Calculations on InAlBP3 in Cm with MS-B86bl yield a calculated energy band gap of 0.93 eV.
With GFN1-xTB (tight binding), we obtain for zinc-blende SiGe in F-43m (+2% biaxial strain in the (110) plane) a V/N of 23.8 Å³/atom.
Calculations on K2NiBr5 in I4mm with r²SCAN yield a V/N of 32.3 Å³/atom.
With GGA-PBEsol, we obtain for Sc3Al3P2O6 in C2/m a V/N of 12.6 Å³/atom.
Calculations on FeGa2Te4 in No. 111 with TM (remark: not the ground state) yield a DOS within ~0.2 eV of E_F of 0.121 states/eV per atom, a spin polarization near the Fermi level of 17.44 % and a highest spin magnetic moment among all atomic sites of 3.204 Bohr magnetons.
Calculations on double perovskite Ba2ScTaO6 in Fm-3m with PBEsol0+SOC yield a calculated min. direct gap of 5.318 eV. Measurements on it find a band gap of 4.66 eV (powder, diffuse reflectance).
With GGA-PBEsol, we obtain for ScSb2InO6 in No. 146 a directionally averaged hole effective mass (harmonic mean) of 2.441 mₑ, a Voigt–Reuss–Hill shear modulus of 29.29 GPa, a modulus of elasticity (Hill average) of 71.54 GPa, an elastic tensor component C11 of 126.1 GPa, an elastic tensor component C12 of 56.84 GPa and an elastic tensor component C13 of 2.16 GPa.
Calculations on Heusler MnCo2Ge (-1.5% (001) biaxial strain) with HSE06 yield a V/N of 11.5 Å³/atom.
With PET-OMat-S (machine-learned potential), we obtain for Mo3Pd in Pm-3n a lowest zone-centre optic mode frequency (negative when imaginary) of 102.6 cm⁻¹.
Calculations on RuAl2 in I4/mmm (-2.25% uniaxial strain along [110], other dimensions held) with r²SCAN (remark: without LO-TO splitting) yield a highest-frequency Γ mode without LO–TO splitting of 466 cm⁻¹.
With GGA-PBEsol, we obtain for NbAs in No. 160 a DOS within ~0.2 eV of E_F of 0.541 states/eV per atom, a Fermi-surface average of v_F of 3.096 10⁵ m/s, a free-carrier plasma energy averaged over all directions of 3.493 eV, a basal-plane Drude plasma energy ħω_p of 4.022 eV, a c-axis unscreened plasma energy of 2.062 eV and a ⟨ρλ⟩ (orientational average) of 16.31 10⁻¹⁶ Ω m².
Calculations on Zr4ZnSn in No. 97 with SCAN yield a DOS within ~0.2 eV of E_F of 1.025 states/eV per atom.
Calculations on GaP in Cmc21 with optB88-vdW yield a V/N of 21.3 Å³/atom. Experiment gives GaP (F-43m) a volume of 20.24 Å³/atom (diffraction).
With SCAN, we obtain for Nb2AlC in No. 160 a V/N of 14.4 Å³/atom.
With MS1, we obtain for NiCu2Al4 in No. 139 a DOS within ~0.2 eV of E_F of 0.230 states/eV per atom.
Calculations on TaCu3 in P4/mmm with GGA-PBEsol yield a lowest zone-centre optic mode frequency (negative when imaginary) of 123.3 cm⁻¹.
With PET-OMAD-S (machine-learned potential), we obtain for Cs2Rb2BeAsP in R3m a bulk modulus B_0 of 16 GPa.
With PBEsol+SOC, we obtain for MgMnPt2 in Pmmm (at 4.5 GPa) a DOS within ~0.4 eV of E_F of 0.390 states/eV per atom, a highest spin magnetic moment among all atomic sites of 3.768 Bohr magnetons and a largest orbital moment magnitude on any atom of 0.031 Bohr magnetons.
With r²SCAN, we obtain for Sr2IrH5 in I4mm (remark: without LO-TO splitting) a highest-frequency Γ mode without LO–TO splitting of 1989 cm⁻¹.
With GFN1-xTB (tight binding), we obtain for Ge2C3 in No. 160 a V/N of 11.1 Å³/atom.
Calculations on KLaSTe in R3m with r²SCAN yield an ε_s of 12.3.
With r2SCAN+D3(BJ), we obtain for CdAlSbTe in R3m a calculated energy band gap of 1.44 eV.
With r²SCAN, we obtain for AuSn2Sb in R-3m a formation energy per atom of -0.03 eV/atom.
With r²SCAN, we obtain for CsMg4SbBi2 in No. 123 a unit-cell parameter a of 4.786 Å, a c-axis lattice parameter of 11.60 Å, a D_calc of 4.810 g/cm3 and a mean NN distance of 3.058 Å.